When tetragonal CuRh₃ (space group P4/mmm, No. 123) is calculated with MS0 (remark: doubtful), the average Fermi velocity is 4.309 10⁵ m/s. When BaPtGe3 (space group I4mm) is calculated with HISS+SOC, the DOS within ~0.2 eV of EF is 0.270 states/eV per atom. We ran SevenNet-0 (machine-learned potential) on orthorhombic TaSe₂F (space group Imma, No. 74) and found that its Voigt–Reuss–Hill shear modulus is 31.91 GPa, its Young's modulus (Voigt–Reuss–Hill average) is 81.69 GPa, its ν (Hill average) is 0.280, its longitudinal acoustic velocity (polycrystalline average) is 4.299 km s⁻¹, its polycrystalline transverse sound velocity is 2.376 km s⁻¹ and its Debye temperature from elastic wave velocities is 265.1 K. When rhombohedral YNaSSe (space group R3m, No. 160) is calculated with r2SCAN, the harmonic mean of the directional hole effective masses is 0.573 mₑ. We ran PBEsol on tetragonal Cu₃Rh₂ (space group I4/mmm, No. 139) (P = 16 GPa) and found that its DOS within ~0.2 eV of EF is 1.310 states/eV per atom, its spin polarization ratio near the Fermi energy is -1.71 % and its maximum local spin moment is 0.049 μB. When cubic InCu₂Zr (space group Fm3̄m, No. 225) (P = 2 GPa) is calculated with PET-OMAD-S (machine-learned potential), the longitudinal acoustic velocity (polycrystalline average) is 4.707 km s⁻¹, the polycrystalline transverse sound velocity is 2.375 km s⁻¹ and the Debye temperature from elastic wave velocities is 316.7 K. When PdPtSn2S8 (space group P-1) (+3.6% biaxial strain in the (100) plane, other dimensions held) is calculated with r2SCAN+D3(BJ), the computed min. direct gap is 1.040 eV. When Sc2In2Al3N7 (space group R3m) is calculated with revPBE0, the computed min. direct gap is 3.494 eV. We ran HISS on Y5ScN6 (space group C2/m) and found that its computed bandgap energy is 1.61 eV. When Ba2PbSrO4 (space group Cmmm) is calculated with optB88-vdW, the volume per atom is 19.6 Å³ per atom. When hexagonal Ti₂CAs (space group P6₃/mmc, No. 194) is calculated with PBEsol, the DOS within ~0.2 eV of EF is 0.577 states/eV per atom, the Voigt–Reuss–Hill shear modulus is 86.97 GPa, the Young's modulus (Voigt–Reuss–Hill average) is 225.1 GPa, the stiffness matrix element C11 is 246.4 GPa, the stiffness matrix element C12 is 150.8 GPa and the stiffness matrix element C13 is 133.4 GPa. When tetragonal GaInPt₅ (space group P4/mmm, No. 123) is calculated with PBEsol, the volume per atom is 16.1 Å³ per atom. We ran r2SCAN on orthorhombic GaIn₄Sb₅ (space group Imm2, No. 44) ((001) biaxial strain, ε = +1.2%) (remark: without LO-TO splitting) and found that its maximum zone-center phonon frequency (no LO-TO splitting) is 198 cm-1. We ran PBEsol+DMFT on NbPdAl (space group I4mm) (on the lattice of NbPdGa) and found that its long-time d-shell moment in the paramagnet (maximum over sites) is 0.091 μB, its largest instantaneous d-shell moment m_inst is 1.749 μB and its quasiparticle mass renormalization is 1.083. We ran GW (G0W0 from HSE06) on trigonal Ge₂Si (space group P3m1, No. 156) ((0001) biaxial strain, ε∥ = -2.25%, ε⊥ = 0) and found that its computed min. direct gap is 2.045 eV. We ran r2SCAN on SrIrNi (space group Imma) and found that its heat of formation is -0.18 eV atom⁻¹. Experiment gives unstrained MnS2 (Pa-3) an ordered moment of 5 μB (for Mn, 4.2 K). When MnS2 (space group R-3m) (+2.4% biaxial strain in the (0001) plane) is calculated with N12, the DOS within ~0.2 eV of EF is 0.303 states/eV per atom, the average Fermi velocity is 1.818 10⁵ m/s, the spin polarization ratio near the Fermi energy is -48.09 % and the maximum local spin moment is 2.848 μB. When monoclinic Pt₂PbSrBa₂O₆ (space group Cm, No. 8) ((010) biaxial strain, ε = -1.6%) is calculated with HSE06 (remark: doubtful), the computed min. direct gap is 2.537 eV. We ran PET-OMAD-S (machine-learned potential) on tetragonal CdAuCuGeTe₄ (space group I4̄, No. 82) and found that its lowest ω_opt(Γ) (< 0 if imaginary) is 27.46 cm-1. When rhombohedral Zn₄BeS₄Te (space group R3m, No. 160) (-1.2% strain applied along the [112̄0] axis) is calculated with r2SCAN+rVV10, the computed min. direct gap is 0.552 eV. We ran PET-OMat-S (machine-learned potential) on trigonal AlGa₂As₃ (space group P3m1, No. 156) ((0001) biaxial strain, ε∥ = +3.6%, ε⊥ = 0) (remark: without LO-TO splitting) and found that its maximum zone-center phonon frequency (no LO-TO splitting) is 341 cm-1. In experiments on PtSb2 (Pa-3), the volume is 22.28 Å³/atom (diffraction). We ran HSE12s+SOC on cubic platinum diantimonide (space group Fm3̄m, No. 225) and found that its volume per atom is 23.6 Å³ per atom. We ran r2SCAN on orthorhombic Bi₂CdCa₂ (space group Cmc2₁, No. 36) and found that its volume per atom is 31.5 Å³ per atom. When rhombohedral GaIn₆P₇ (space group R3m, No. 160) is calculated with PET-MAD-S 1.6 (machine-learned potential) (remark: without LO-TO splitting), the maximum zone-center phonon frequency (no LO-TO splitting) is 361 cm-1. When trigonal AlIn₂NSb₂ (space group P3m1, No. 156) (P = 4 GPa) is calculated with r2SCAN-L, the DOS within ~0.2 eV of EF is 0.172 states/eV per atom. When tetragonal Ag₂BaS₂ (space group I4₁/amd, No. 141) is calculated with PBEsol, the heat of formation is -0.91 eV atom⁻¹. When tetragonal BiLiOSe (space group P4/nmm, No. 129) ((001) biaxial strain, ε = -0.75%) is calculated with r2SCAN, the lowest ω_opt(Γ) (< 0 if imaginary) is 36.89 cm-1, the direction-averaged optical dielectric constant is 7.723 and the n∞ (orientational average) is 2.779. We ran r2SCAN+rVV10 on monoclinic Pt₃Ti₂ (space group C2/m, No. 12) and found that its DOS within ~0.2 eV of EF is 0.794 states/eV per atom. We ran LDA on tetragonal In₆P₂As₃Sb (space group P4̄m2, No. 115) and found that its heat of formation is -0.18 eV atom⁻¹. We ran LDA on trigonal ZnMg₂Te₃ (space group P3̄m1, No. 164) and found that its DOS within ~0.2 eV of EF is 0.268 states/eV per atom. When tetragonal GaHf₂ (space group I4/mmm, No. 139) is calculated with BLYP (remark: doubtful: it includes the strain energy of another functional's geometry), the heat of formation is -0.22 eV atom⁻¹. We ran HSE06 on orthorhombic AgNiY₂ (space group Amm2, No. 38) (sheared by +2.25% between the [001] and [100] axes) and found that its DOS within ~0.2 eV of EF is 0.522 states/eV per atom, its average Fermi velocity is 4.940 10⁵ m/s, its strain energy is 0.964 meV per atom and its shear stress τ is 0.592 GPa.